Calculated properties

- S5SeSn3 (space group P31m), biaxial ε_∥ = -1.5%, (0001) plane: PET-OMAD-S+D3(BJ) (machine-learned potential) lowest zone-center optical phonon frequency (negative if imaginary) 58.36 cm⁻¹
- TaAu2Cu (space group P4/mmm): r²SCAN+SOC DOS within ~0.2 eV of E_F 0.479 states/eV per atom
- Ca2GeSe4Sn (space group P2/m), (001) in-plane biaxial strain of -2.25%, no out-of-plane cell relaxation: GGA-PBEsol (remark: doubtful) ε(0) 37.6
- YPd2Al (space group P63/mmc): PET-OMat-S (machine-learned potential) cell volume per atom 19.0 Å3/atom
- CsF6KPb (space group P3m1), biaxial ε_∥ = -3%, (0001) plane: SevenNet-0 (machine-learned potential) strain-induced change in total energy 3.801 meV/atom, ⟨σ_∥⟩ (tension positive) -0.920 GPa
- NbOsP (space group F-43m): GGA-PBEsol polycrystalline P-wave velocity 5.583 km/s, transverse acoustic velocity v_T in polycrystalline form 2.673 km/s, θ_D^el 351.0 K
- CdK2O4Ti (space group I-4): MACE-MPA-0 (machine-learned potential) (remark: doubtful: it relaxed to a cell whose proportions differ from the given one's by over 8%) formation energy per atom -2.20 eV/atom
- As2BeK2Rb2 (space group R-3m): PET-OMAD-S (machine-learned potential) G_VRH 5.49 GPa, VRH-averaged elastic modulus E 14.72 GPa, elastic modulus C11 26.17 GPa, elastic modulus C12 10.32 GPa, elastic modulus C13 7.58 GPa, elastic modulus C33 36.58 GPa
- CMo2Zr (space group P63/mmc): HSE12s+SOC DOS within ~0.2 eV of E_F 0.486 states/eV per atom
- AlB4Fe4Ga (space group C2/m): r2SCAN meta-GGA net magnetic moment μ 0.60 μB per atom
- Ca4Se5Sr2Te (space group C2): r2SCAN meta-GGA unit cell dimension a 7.512 Å, cell length b 13.00 Å, c-axis length 7.506 Å, crystal density 4.127 g/cm^3, mean nearest-neighbour distance 3.009 Å, angle between the a and c axes of the conventional cell 109.6 °
- CdZn6S7 (space group R3m): PET-OMat-S (machine-learned potential) G_VRH 30.51 GPa, VRH-averaged elastic modulus E 79.35 GPa, elastic modulus C11 113.3 GPa, elastic modulus C12 44.27 GPa, elastic modulus C13 38.47 GPa, elastic modulus C33 127.8 GPa
- GeIn2 (space group C2/m): HSEsol cell volume per atom 23.5 Å3/atom
- MoNb2Zn (space group P4/mmm), -0.75% [110] uniaxial strain: GGA-PBEsol DOS within ~0.2 eV of E_F 0.500 states/eV per atom, strain-induced change in total energy 0.587 meV/atom, σ (uniaxial, tension positive) -1.631 GPa
- BaCu2S2 (space group I41/amd): DD-r²SCANH calculated band-gap energy 3.14 eV [experimental value: BaCu2S2 (α, Pnma): band gap 2.3 eV]
- AlAsO4 (space group Cmmm): r2SCAN meta-GGA directionally averaged hole effective mass (harmonic mean) 1.269 m_0
- C15 Ni2Y: BLYP cell volume per atom 16.2 Å3/atom [experimental value: volume 15.36 Å³/atom (diffraction)]
- Ag3F7Hf (space group Cm): r²SCAN+D3(BJ)+SOC (remark: doubtful) directionally averaged hole effective mass (harmonic mean) 6.791 m_0
- BrSbSr2 (space group I41/amd): GLLB-SC directionally averaged hole effective mass (harmonic mean) 0.598 m_0
- delafossite CuO2Sc (space group R-3m): PET-OMat-S (machine-learned potential) lowest zone-center optical phonon frequency (negative if imaginary) 130.6 cm⁻¹
- MnOSn3 (space group Pm-3m): GGA-PBEsol net magnetic moment μ 0.83 μB per atom
- BI3 (boron triiodide) (space group P63/m), at a pressure of 6 GPa: HSE06+BSE binding energy E_b of the lowest-energy direct exciton 0.414 eV
- AuLaSb2 (space group P4/nmm), at the lattice parameters of LaCoSb2: r2SCAN meta-GGA mean nearest-neighbour distance 3.003 Å, mean Au-site bond distance (CN = 4) 2.827 Å
- Nb3Pt4 (space group I4/mmm): MACE-MPA-0 (machine-learned potential) (remark: without LO-TO splitting) ω_max(Γ) 171 cm⁻¹